compound	space group	case	method	remark	result	observed
wolframite indium tantalate	-	-	r2SCAN meta-GGA	-	hole mass (harmonic mean over directions) 2.002 m_e; median energy of the optical transitions 8.316 eV	-
ScAl3S4F4	P3m1	-	rVV10	doubtful	hole mass (harmonic mean over directions) 2.758 m_e	-
Pb2SnZrO6	P4/mmm	-	DFT (PBEsol)	doubtful	hole mass (harmonic mean over directions) 1.623 m_e	-
Ca3STe2	P-3m1	-	DFT (PBEsol)	-	hole mass (harmonic mean over directions) 0.344 m_e; shear modulus (Hill average) 29.30 GPa; Young's modulus (Hill average) 72.51 GPa; elastic constant C11 81.59 GPa; elastic constant C12 25.11 GPa	-
LiLu2NbO6	P21/c	+1.6% biaxial strain in the (010) plane	r2SCAN+SOC	doubtful	hole mass (harmonic mean over directions) 2.791 m_e	-
C2H6Br5SeTa	Cmc2_1	-	r2SCAN+D3(BJ)	-	hole mass (harmonic mean over directions) 2.361 m_e	-
Ca5Te4Se	C2/m	-	DFT (PBEsol)	-	hole mass (harmonic mean over directions) 0.333 m_e	-
InGaAl8As4P6	Pm	-	WC	-	hole mass (harmonic mean over directions) 0.284 m_e	-
Ge3Cl2Br4	P-3m1	-	GLLB-SC	doubtful	hole mass (harmonic mean over directions) 3.665 m_e	-
α-zinc phosphide	P4_2/nmc	pressure: 15 GPa	r2SCAN meta-GGA	-	hole mass (harmonic mean over directions) 0.236 m_e	-
YBrClI	P-1	uniaxially strained by -1% along [010]	DFT-LDA	doubtful	hole mass (harmonic mean over directions) 3.954 m_e	-
wurtzite cadmium telluride	P6_3mc	-	mTASK	-	hole mass (harmonic mean over directions) 0.289 m_e	CdTe (F-43m): hole mass 0.72 mₑ (of the heavy hole)
K3Au2Br5	I4/mmm	-	r2SCAN meta-GGA	doubtful: the gap is so narrow that the bands may be inverted	hole mass (harmonic mean over directions) 1.777 m_e	-
MnS6F2	C2/m	-	OFR2	doubtful	hole mass (harmonic mean over directions) 3.088 m_e	-
ilmenite-type ZnGeO3	R-3	-	DFT (PBEsol)	-	hole mass (harmonic mean over directions) 2.031 m_e	-
Pb4Cd2O4BrCl3	P1	biaxial ε∥ = -0.75%, (010) plane	r2SCAN+rVV10+SOC	-	hole mass (harmonic mean over directions) 1.176 m_e	-